DFT results

Calculations on MgHg3Se4 (210) [P-43m, #215] with r2SCAN yield an E_surf of 0.25 J m⁻².
With r2SCAN, we obtain for CaTe (calcium telluride) [P63/mmc, #194] an E_f of -1.89 eV atom⁻¹. When CaTe (B1, Fm-3m) is measured, the formation enthalpy is -263.6 kJ/mol (298.15 K).
With PBEsol, we obtain for Ba6Sr4La2Cu3O6N6 [Immm, #71] an E_surf for the lowest-energy termination of the most easily formed face of 0.24 J m⁻².
With r2SCAN, we obtain for Sr2PtHfO6 [P21/c, #14] (spin-paired calculation) an E_f of -2.72 eV atom⁻¹.
With r2SCAN, we obtain for the (111) surface of Dy2O3 [Pbcn] an E_surf of 1.46 J m⁻².
Calculations on Sr6Mg2Sb2Te5 [R-3m, #166] with r²SCAN+rVV10 yield a mass per unit volume of 4.62 g/cm3, a signed distance to the hull of all other phases (positive above) of 31 meV per atom and a crystal binding energy relative to isolated atoms of 3.87 eV atom⁻¹.
Calculations on Zn30OTe24S5 [P1, #1] with HSEsol yield a calculated band gap including spin-orbit coupling of 1.26 eV, a mass per unit volume of 5.63 g/cm3 and a signed distance to the hull of all other phases (positive above) of 50 meV per atom.
Calculations on ScGa3O6 (001) [Pna21, #33] with r2SCAN (remark: may be polar) yield an E_surf of 1.77 J m⁻².
Calculations on RhIrP [F-43m, #216] with r2SCAN yield an E_f of -0.66 eV atom⁻¹.
Calculations on CuV3N2 [P-6m2, #187] with r2SCAN yield an E_f of -0.78 eV atom⁻¹.
Calculations on RbCuSc2O4 [P-6m2] with HSE06 yield a calculated Eg^dir of 3.68 eV, a calculated band gap including spin-orbit coupling of 3.51 eV, a mass per unit volume of 4.59 g/cm3 and a signed distance to the hull of all other phases (positive above) of 54 meV per atom.
Calculations on GdIn11Ge6Te35Se [P1, #1] with r²SCAN+rVV10 yield a mass per unit volume of 5.47 g/cm3, a signed distance to the hull of all other phases (positive above) of 126 meV per atom and a crystal binding energy relative to isolated atoms of 2.96 eV atom⁻¹.
With r²SCAN+U, we obtain for LTO La2NiO4 a bulk modulus of 141 GPa.
With HSE06, we obtain for BeScAlO4 [Pnma] a calculated VBM–CBM gap of 5.44 eV.
Calculations on HfGeO4 (hafnium germanate) [I-4, #82] with r2SCAN yield a net magnetization of 0.00 μ_B/atom.
Calculations on Ca2Hf3C3O2 [I4/mmm, #139] with r2SCAN yield a net magnetization of 0.00 μ_B/atom.
With G0W0 from r²SCAN, we obtain for LaY2O3(OH)Se [R-3m, #166] a calculated G0W0 band gap of 4.27 eV.
With r2SCAN, we obtain for YbPdInGa [Pnma, #62] an E_f of -0.74 eV atom⁻¹.
With r²SCAN+rVV10, we obtain for CaB2O4 (calcium metaborate) [Pbcn, #60] a mean atomic volume of 10.8 Å3/atom. In the lab, CaB2O4 (Pbcn) shows a volume of 10.98 Å³/atom (diffraction).
With r2SCAN, we obtain for Li2Ir2Zn3Ga [Pn-3m] a shear modulus of 46 GPa and a Young's modulus (Y) of 124 GPa.
Calculations on Bi2Pt3Te4 [P-3m1, #164] with HSE06 yield a calculated VBM–CBM gap of 0.00 eV.
With r²SCAN+rVV10, we obtain for α-mercury (12-32) [R-3m, #166] an E_surf of 0.51 J m⁻².
With r2SCAN, we obtain for CuTi4Te8 [P3m1, #156] a mass per unit volume of 6.02 g/cm3, a signed distance to the hull of all other phases (positive above) of 42 meV per atom, a crystal binding energy relative to isolated atoms of 3.86 eV atom⁻¹ and a Fermi-level density of states of 0.47 per eV per atom.
Calculations on CaCd2P2 [P-3m1, #164] with r²SCAN+rVV10 yield a net magnetization of 0.00 μ_B/atom.
With r2SCAN, we obtain for Ba2PdAl2Si3S12 [I4/mcm] a mean atomic volume of 26.7 Å3/atom.
With HSE06, we obtain for K27Li5Si32 [R3, #146] a mean atomic volume of 30.6 Å3/atom.
With r2SCAN, we obtain for Ca2Pd [P-62m, #189] a net magnetization of 0.00 μ_B/atom.
Calculations on a neutral nickel vacancy in Mo2NiPt3 [Pmmm, #47] with r2SCAN yield a change in total cell magnetization due to one vacancy of 0.00 μB.
Calculations on Hf2GaSb3 [P-4m2, #115] with r2SCAN yield a Wulff-averaged surface energy of 1.02 J m⁻², a fractional area of the dominant set of symmetry-equivalent faces on the Wulff polyhedron of 22 %, a flatness of the crystal's equilibrium form of 1.2, an elongation of the Wulff shape of 1, a sphericity of the Wulff shape of 0.94 and a formation energy of a 5 nm nanoparticle of -0.333 eV atom⁻¹.
With r2SCAN, we obtain for Re3Ir (10-10) [P63/mmc, #194] a vacuum work function of 4.89 eV.
Calculations on Ca2BiScO6 [P21/c, #14] with r2SCAN yield a mean atomic volume of 12.8 Å3/atom.
Calculations on Ba2HfS4 [I4/mmm, #139] with r²SCAN+rVV10 yield an E_f of -2.27 eV atom⁻¹.